Calculated properties

Crystal; Space group; Case; Functional; Remark; Result; observed
Al2MgO4; R3m; -0.5% biaxial strain in the (0001) plane; DFT-PBE; without LO-TO splitting; ω_max(Γ) 759 cm-1; unstrained Al2MgO4 (cubic spinel, Fd-3m): highest zone-centre phonon = 768 cm⁻¹ (single crystal, confocal Raman)
In2AlN3; Immm; -; DFT (LDA); -; bulk modulus 208 GPa; -
Ba2SrHf3O9; Cmmm; at 20 GPa; DFT (r2SCAN); -; theoretical Eg 4.37 eV; -
Al2NiTi; Fm-3m; at 4.5 GPa; DFT-PBEsol; -; "mass density 5.015 g/cm^3; mean distance to the closest neighbouring atom 2.584 Å; ⟨dNN⟩ (Ti site, 12-fold coordination) 2.718 Å"; -
O6SnSr2Ti; P4/mmm; -; DFT (r2SCAN); -; formation energy -2.98 eV atom⁻¹; -
RhCo2; P-6m2; -; DFT-PBE; -; theoretical Eg 0.00 eV; -
zinc-blende HgSe; F-43m; +1.2% biaxial strain in the (111) plane; DFT-PBEsol; -; lowest zone-center optical phonon frequency (negative if imaginary) 120.8 cm-1; -
Al2C4Mo3Nb3; P-3m1; -0.5% uniaxial strain along [11-20]; DFT-PBE; -; theoretical Eg 0.00 eV; -
PdSe2; Pa-3; -1.5% biaxial strain in the (110) plane; DFT (LDA); -; atomic volume 18.6 Å³/atom; unstrained PdSe2 (Pbca): volume = 21.20 Å³/atom (diffraction)
HfTiTaN3; P3m1; -; DFT (LDA); -; formation energy -1.90 eV atom⁻¹; -
LaNiZn; P-62m; -; DFT (LDA); -; DOS near EF (about ±0.2 eV) 0.719 states/eV per atom; -
KZnLaH6; P3m1; +4.5% shear strain between [0001] and [1-100]; PBE0@PBE; -; theoretical smallest direct gap 3.781 eV; -
plattnerite (O2Pb); -; -1% uniaxial strain along [001]; DFT-PBE; -; "cell parameter a 5.108 Å; unit-cell parameter c 3.409 Å; mass density 8.932 g/cm^3; mean distance to the closest neighbouring atom 2.198 Å; minimum distance from O to its nearest neighbors 2.198 Å; longest O–neighbour distance in the first coordination sphere 2.224 Å"; unstrained O2Pb (P42/mnm): a = 4.95 Å, density = 9.37 g/cm³ (298 K)
C2NbSi; P-3m1; -; DFT (LDA); -; theoretical Eg 0.00 eV; -
CsF6InPb2; R3; -; DFT-PBEsol; -; formation energy -2.23 eV atom⁻¹; -
hexagonal BN; -; -2.4% uniaxial strain along [11-20]; DFT (LDA); -; "strain energy 14.80 meV atom⁻¹; uniaxial normal stress (compression negative) -22.29 GPa"; -